crystal & space group & functional & remark & T$_{CW}$ [K] & expt. \\
\hline
V$_2$AlF$_9$ & P-3m1, No. 164 & r²SCAN+U & - & -62 & - \\
Sr2MnMoO6 & C2/c & r²SCAN+U & - & -95 & - \\
Cr$_{23}$C$_6$ & Fm-3m, No. 225 & DFT (r2SCAN) & - & -2710 & - \\
CrSr$_6$N$_5$ & P6$_3$/mcm, No. 193 & DFT (r2SCAN) & With all its spins parallel, the crystal lies 158 meV per spin above this order in r2SCAN, which is far more than in the model. So its spins don't follow the model, and none of these values can be relied on & -11 & - \\
HfMnSr$_2$O$_6$ & C2/m, No. 12 & r²SCAN+U & - & -83 & - \\
Ca3Fe3SbSi2O14 & P321 & r²SCAN+U & - & -102 & - \\
ReCdF$_6$ & R-3, No. 148 & DFT (r2SCAN) & - & -4.0 & - \\
La2Cu2O5 & Cc & DFT (r2SCAN) & - & -58 & - \\
AcCuIrO5 & P-1 & DFT (r2SCAN) & - & -151 & - \\
CoIn2Te4 & I-42m & r²SCAN+rVV10 & - & -123 & - \\
GdNaS$_2$ & R-3m, No. 166 & DFT (r2SCAN) & - & -11 & Curie-Weiss temperature -1.9 K (from the magnetic susceptibility, on a powder) \\
barium copper iridium oxide (BaCuIrO₆) & C2, monoclinic & DFT (r2SCAN) & - & -22 & - \\